Calculated properties

α-BaZn2As2 (Pnma), on the r2SCAN structure by PBE0 -> calculated least direct gap 1.39 eV
orthorhombic Ag2WO4 (Pnn2), on the HSE06 structure by an optimally tuned hybrid with spin-orbit coupling -> calculated least direct gap 4.69 eV [experiment: optical gap 3.22 eV (at an unstated temperature, on a commercial sample)]
rhombohedral TlBiS2 (R-3m), on the r2SCAN+rVV10 structure by TASK -> calculated least direct gap 1.35 eV [experiment: band gap 0.4 eV]
BaSnS2 (P21/c), on the r2SCAN+rVV10 structure by B3LYP -> calculated least direct gap 3.03 eV [experiment: band gap 2.4 eV (monoclinic)]
trigonal Cs3Bi2I6Cl3 (P-3m1) by HSE06 -> calculated least direct gap 2.85 eV [experiment: band gap 2.07 eV]
delafossite AgInO2 (R-3m) by PBE -> calculated least direct gap 0.92 eV [experiment: smallest direct gap 3.0 eV (3-layer polytype, powder, diffuse reflectance)]
olivine Cd2GeO4, on the r2SCAN structure by HISS -> calculated least direct gap 3.76 eV
trigonal Cs3Bi2Br9 (P-3m1) by B3LYP -> calculated least direct gap 3.79 eV [experiment: optical gap 2.6 eV (trigonal layered perovskite derivative, powder, UV-vis diffuse reflectance)]
Ni3(BO3)2 kotoite by r2SCAN0 -> calculated least direct gap 6.90 eV
trigonal MgBr2 (P-3m1) by BLYP (remark: it relaxed far from the starting structure) -> calculated least direct gap 4.60 eV [experiment: band gap 8.2 eV]
rhombohedral Sc3CrO6 (R-3) by RPBE -> calculated least direct gap 2.15 eV
monoclinic Ba2V4Te3O18 (C2/c), on the r2SCAN structure by PBE0 -> calculated least direct gap 4.99 eV
triclinic Hg7InS6Cl5 (P-1) by optB86b-vdW -> calculated least direct gap 1.48 eV
β-SrCN2, on the r2SCAN structure by HSE06 -> calculated least direct gap 5.37 eV
triclinic NbBr5 (P-1), on the r2SCAN+rVV10 structure by HISS -> calculated least direct gap 2.88 eV
cadmoindite (CdIn2S4), on the r2SCAN structure by evGW0 -> calculated least direct gap 2.66 eV [experiment: smallest direct gap 2.5 eV (300 K, reflectivity)]
cubic Lu2O3 by vdW-DF2 -> calculated least direct gap 3.47 eV [experiment: band gap 5.8 eV (cubic)]
LiNbO3-type LiTaO3, on the r2SCAN structure by QSGW -> calculated least direct gap 7.13 eV [experiment: smallest direct gap 4.9 eV (298 K)]
BaLa2In2Se7 (Pbam) by r2SCANh -> calculated least direct gap 1.74 eV
zabuyelite (Li2CO3) (C2/c) by BLYP -> calculated least direct gap 5.28 eV [experiment: optical gap 7.5 eV (roughly, between 7.1 and 7.6 eV by the onset's assumed shape, at 295 K, by reflection electron energy loss spectroscopy)]
Cs2AgSbCl6 double perovskite (Fm-3m), on the r2SCAN+rVV10 structure by B3LYP -> calculated least direct gap 3.66 eV
La4InSbS9 (P41212) by HSE06+D3 -> calculated least direct gap 3.13 eV [experiment: optical gap 2.07 eV]
Tl4Ta2S11 (P-1), on the r2SCAN+rVV10 structure by G₀W₀@HSE06 -> calculated least direct gap 2.65 eV
K3SmAs2S8 (C2/c) by r2SCAN0 (remark: 4f levels left out) -> calculated least direct gap 3.99 eV [experiment: band gap 2.2 eV (UV/vis/NIR spectroscopy)]
pyrite-type OsTe2 by HSE06+D3 -> calculated least direct gap 0.61 eV
PbAlO(BO3) (Pnma) by HSEsol -> calculated least direct gap 4.07 eV
cubic NaH (Fm-3m) by revPBE -> calculated least direct gap 4.67 eV
orthorhombic SrPbO3, on the r2SCAN structure by CAM-B3LYP -> calculated least direct gap 3.79 eV [experiment: band gap 1.76 eV (optical)]
omeiite (OsAs2) (Pnnm) by revPBE+D3 -> calculated least direct gap 0.96 eV
zinc blende AlP (F-43m), on the r2SCAN structure by CAM-B3LYP -> calculated least direct gap 6.94 eV [experiment: smallest direct gap 3.63 eV (zincblende, at zone centre, extrapolated to 0 K)]
rock salt VO (Fm-3m), on the r2SCAN+U structure by PBE0 -> calculated least direct gap 4.40 eV
spinel CdCr2S4 (Fd-3m) by HSEsol -> calculated least direct gap 1.92 eV